Computed values

CoCaSi [P4/nmm], Au dopant on a Co site (AuCo), 1-in-8 replacement; r2SCAN+rVV10; energy of substitution 0.55 eV
ordered Cs0.5Rb0.5CaBi [P4mm], neutral Rb monovacancy (VRb), 24 atoms per supercell; SOGGA11-X (remark: doubtful); calculated HOMO-LUMO gap 1.709 eV
GaAgCs2Cl6 [Fm-3m], (110)-oriented surface, thickness t = 7.2 Å; DFT (PBEsol); ionization energy 6.45 eV
Mn2Sr2O5 [Pbam]; SCAN+rVV10 (remark: not the ground state); maximum spin magnetic moment on a single atom 3.595 μB [lab value: ordered moment = 3.44 μB (for Mn, 20 K, neutron powder diffraction)]
Nb4VIr5 [P4/mmm], (110) surface, 8.0 Å film; HSE12; WF 4.57 eV
MnKRb2F6 [I4/m], S dopant on a F site (SF) (4-fold site), 1-in-18 replacement; r2SCAN meta-GGA; energy of substitution 4.17 eV
PtY6Te3S2 [C2/m], Br dopant on a S site (BrS), 1-in-8 replacement; PET-OMAD-S (machine-learned potential); energy of substitution 1.68 eV
W [Pm-3n], La substituting for W (12-fold site), 12.5% La; LAK; mean density of states in a window of roughly ±0.4 eV centred on E_F 0.820 states/eV per atom